Benchmark for ThRe4Si2 (Pnnm)

Volume
- lab: 16.65 Å³/atom (diffraction)
- calculated, r2SCAN meta-GGA: 16.76 Å³/atom